Formula, Space group, System, Functional, Remark, Result, expt.
Mo1 Ta1 W6, #166, 2 + 2 superlattice, revTPSS, doubtful: it includes the strain energy of another functional's geometry, formation energy -0.05 eV per atom, -
GST124, -, "two-dimensional structure, two layers, parallel, Te over a deeper Te", rev-vdW-DF2, doubtful, work function 4.41 eV, -
lead(II) chloride, #225, -, PBEsol, -, formation energy -1.18 eV per atom, "PbCl2 (Pnma): formation enthalpy = -359.5 kJ/mol, or -1.242 eV per atom (at 298 K)"
Ba1 Hf1 O6 Sn1 Sr1, #99, 1 + 1 superlattice, LDA, -, density 7.590 g/cm³; mean distance to the nearest neighbour 2.190 Å; lattice constant a 4.084 Å; lattice constant c 8.109 Å; mean distance from Hf to its 6 nearest neighbours 2.040 Å; mean distance from Sn to its 6 nearest neighbours 2.035 Å, -
boron nitride, -, "two-dimensional structure, two layers, turned 180°, N over B", HSE06, "doubtful: the step to a band edge, which was taken from another method's bands, may not hold here", ionization potential 6.62 eV, -
Bi2 Ge1 Se1 Te3, -, two-dimensional structure, PBEsol, doubtful, electron affinity 4.52 eV, -
Al1 In1 O3, #8, -, r2SCAN, -, hole mass (harmonic mean over directions) 2.901 m_e, -
Al1 Ga2 P3, #156, -, PBEsol, -, volume 20.2 Å³ per atom, -